First-principles data

1. Sn4Ge3Pb3 (Imm2): MACE-MPA-0 (machine-learned potential) volume per atom 33.6 Å³ per atom
2. BaPbGe2O6 (P4/mmm): MACE-MPA-0 (machine-learned potential) volume per atom 12.3 Å³ per atom
3. CdSnSb2 (P3m1), +2% uniaxial strain along [0001]: SevenNet-0 (machine-learned potential) volume per atom 36.9 Å³ per atom
4. WVO4 (Cmmm): PBE volume per atom 10.9 Å³ per atom
5. CrN (P-6m2): CHGNet 0.3.0 (machine-learned potential) volume per atom 8.1 Å³ per atom [measured: CrN (Fm-3m): volume = 8.92 Å³/atom (diffraction)]
6. gamma-TiAl (P4/mmm): EAM (force field) volume per atom 17.4 Å³ per atom
7. spinel MnTi2O4: PBE+U volume per atom 11.6 Å³ per atom
8. NiGa2S4 (C2/m), +0.5% uniaxial strain along [010]: rev-vdW-DF2 volume per atom 19.5 Å³ per atom
9. CaCoNiSb2 (I-4m2): PBEsol volume per atom 19.7 Å³ per atom
10. zinc-blende AlAs (F-43m), -3% biaxial strain in the (001) plane: MACE-MPA-0 (machine-learned potential) volume per atom 22.8 Å³ per atom [measured: unstrained AlAs (F-43m): volume = 22.67 Å³/atom (diffraction)]
11. Mg2TiGeO6 (R3): PBEsol volume per atom 10.0 Å³ per atom
12. TiRu (R-3m): PBEsol volume per atom 14.5 Å³ per atom [measured: TiRu (Pm-3m): volume = 14.42 Å³/atom (diffraction)]
13. BiTaO4 (Pbcn): PBE volume per atom 14.6 Å³ per atom [measured: BiTaO4 (Pnna): volume = 13.72 Å³/atom (diffraction)]
14. ordered NiGe0.25Si0.75 (Pm): MACE-MPA-0 (machine-learned potential) volume per atom 12.5 Å³ per atom
15. BaCaZr2O6 (P4/mmm): rigid-ion Morse (force field) volume per atom 14.4 Å³ per atom
16. CaCuP (P63/mmc), +1.5% uniaxial strain along [0001]: PBEsol volume per atom 18.0 Å³ per atom
17. SnSi7Ge8 (Pm), -1% biaxial strain in the (100) plane: PBEsol volume per atom 21.7 Å³ per atom
18. Pb2MgSe2Te (P-3m1): vdW-DF-C09 volume per atom 27.9 Å³ per atom
19. MgNi4S8 (R-3m): PBE volume per atom 18.2 Å³ per atom
20. HfZrTa2S8 (P422): PBEsol volume per atom 19.1 Å³ per atom
21. TiTaCSi (R3m), at 1.5 GPa: PBE volume per atom 13.5 Å³ per atom
22. PbSO3 (P21/m), -1% uniaxial strain along [001]: PET-OMat-S (machine-learned potential) volume per atom 15.3 Å³ per atom [measured: unstrained PbSO3 (P21/m): volume = 14.77 Å³/atom (diffraction)]
23. willemite-II Si3N4 (I-43d): PBEsol volume per atom 9.6 Å³ per atom [measured: Si3N4 (P63/m): volume = 10.39 Å³/atom (150 K, diffraction)]
24. Mn3SnC (Pm-3m), -1% biaxial strain in the (001) plane: PBE volume per atom 11.7 Å³ per atom